Computed values

Crystal, Space group, Case, experiment, Theory, V/N [Å³/atom]
AlRu2Ti, P4/mmm, +1% axial strain in the [001] direction, -, DFT (PBEsol), 13.7
GaInSTe, Pm, "(001) biaxial strain, ε = +1.6%", -, AM05, 30.3
zabuyelite (dilithium carbonate), C2/c, "(100) biaxial strain, ε = -1.5%", unstrained Li2CO3 (C2/c): volume = 9.73 Å³/atom (diffraction), PBE+D4, 9.8
BaB6 (barium boride), Pm-3m, -, volume = 11.11 Å³/atom (diffraction), DFT (PBE), 11.2
HfSn2S6, P-3m1, -, -, PET-OMat-S+D3(BJ) (machine-learned potential), 22.3
β-plumbic oxide, P4_2/mnm, -, volume = 13.88 Å³/atom (diffraction), DFT (r2SCAN), 14.2
Bi2SiO5, Cmc21, -, -, SevenNet-l3i5 (machine-learned potential), 14.5
tetragonal potassium chlorostannate, -, -, volume = 27.61 Å³/atom (diffraction), DFT (PBE), 30.2
WTaN2, Pmm2, -, -, DFT (r2SCAN), 10.5
Mg2SnZnO4, I4mm, at 4 GPa, -, PET-OMat-S+D3(BJ) (machine-learned potential), 11.2
half-Heusler MnIrSb, -, -, -, DFT (PBE), 19.5
Zr3HfN4, P-3m1, at 4 gigapascals, -, MACE-MPA-0 (machine-learned potential), 11.9
SnGeO4, I41/a, -, -, rigid-ion Morse (force field), 10.9
MoSTe, R3m, -, -, r²SCAN+D3(BJ), 21.2
W4Se5Te3, Cm, -, -, PBE+D3(BJ), 21.6
Y2SmO4Cl, P4/mmm, -, -, DFT (PBE), 17.6
Li3Sb, Fm-3m, -, volume = 17.64 Å³/atom (diffraction), DFT (PBE), 17.6
Al2CuCo2, R-3m, "(0001) biaxial strain, ε = -3.6%", -, EAM (force field), 12.7
Au4In7Sn, P-43m, -, -, DFT-LDA, 22.7
Fe5Ni, P-6m2, -, -, DFT (PBEsol), 10.0
RuGe, F-43m, -, -, PET-OMat-S (machine-learned potential), 20.8
Nb5P6, P6_3/mcm, -, -, SevenNet-l3i5 (machine-learned potential), 16.6
Zn2Sn2S3Se, P3m1, -, -, DFT-LDA, 25.1
PdNi3Ge2Si2, Pm, -, -, DFT (PBE), 13.7
AgGaO2 (silver gallate), I-42d, -, "AgGaO2 (Pna21): volume = 13.59 Å³/atom (293 K, diffraction)", DFT (PBE), 14.1
Zn3Cd2MgO6, C222, "(010) biaxial strain, ε = -1%", -, PET-MAD-S 1.6 (machine-learned potential), 13.1
CuPt-ordered Ga2PAs, R3m, "(11-20) biaxial strain, ε = -0.75%", -, DFT (PBEsol), 21.1
Sr2OCl2, Cmmm, -, -, DFT (PBEsol), 23.3
Al3CuLa, I4mm, -, -, SevenNet-0 (machine-learned potential), 19.8
Li2PdI6, I4/mmm, at 1 GPa, -, DFT-LDA, 30.9
NbRuSr2O6, I4/m, "(001) biaxial strain, ε = -0.5%", -, MACE-MPA-0 (machine-learned potential), 13.0
TiS2 (titanium disulphide), P4_2/nmc, -, TiS2 (C2/m): volume = 39.12 Å³/atom (diffraction), DFT (PBEsol), 17.5